rhombohedral Ni3Se2 (space group R32) was studied in DFT-PBE, where its volume equals 15 Å³/atom. In experiments on it, the volume is 15.22 Å³/atom (diffraction).
Within DFT-r2SCAN, AgRb3Se2 (space group R-3c, No. 167) is found to have a density of 3.64 g/cm³, an energy above competing phases of -27 meV/atom and a cohesive energy of 2.75 eV/atom.
Al3OsReSi (space group P4/mmm, No. 123) was studied in DFT-r2SCAN, where its formation energy equals -0.6 eV/atom.
Within DFT-r2SCAN, MoZnN2 (space group P-6m2, No. 187) is found to have a density of 7.44 g/cm³, an energy above competing phases of 76 meV/atom, a cohesive energy of 4.53 eV/atom and a states at Fermi level of 0.13 per eV per atom.
Sc4P3 (space group R-3m, No. 166) was studied in r2SCAN+rVV10, where its magnetic moment equals 0.0 μB/atom.
BeSiN2 (space group Pca2_1, No. 29) was studied in DFT-HSE06, where its volume equals 8 Å³/atom. In the lab, BeSiN2 (Pna21) shows a volume of 8.36 Å³/atom (diffraction).
Within DFT-HSE06, K2SiTe3 (space group Cmc21) is found to have a theoretical band gap of 2.3 eV.
MgBaP2Se6 (space group P312, No. 149) was studied in PBE+D3, where its density equals 4.04 g/cm³.
ZnYPSe (space group P6_3mc, No. 186) was studied in r2SCAN+rVV10, where its energy above competing phases equals 31 meV/atom.
ThMn7O12 (space group Im-3, No. 204) was studied in DFT-r2SCAN, where its density equals 6.38 g/cm³, its energy above competing phases equals 43 meV/atom, its cohesive energy equals 5.48 eV/atom and its states at Fermi level equals 0.18 per eV per atom.
V3Si (space group P6_3/mmc, No. 194) was studied in DFT-PBE, where its largest atomic moment equals 0.19 μB, its magnetisation equals 0.15 T, its size of the spin polarisation at Fermi level equals 21 % and its lead of parallel spins over the best other order equals 3 meV per magnetic atom.
La2Ni2O5 (space group I4/mmm) was studied in DFT-r2SCAN, where its volume equals 12 Å³/atom.
CaTlI3 (space group Cmcm, No. 63) was studied in DFT-HSE06, where its theoretical band gap equals 4.1 eV.
Within DFT-r2SCAN, Np2In5Ga (space group Pbam) is found to have a magnetic moment of 0.0 μB/atom.
Within DFT-HSE06, CsAuI2 (space group I-42m) is found to have a theoretical least direct gap of 3.65 eV.
half-Heusler SnPdZr was studied in DFT-PBE, where its volume equals 22 Å³/atom. As measured, SnPdZr (F-43m) has a volume of 21.05 Å³/atom (diffraction).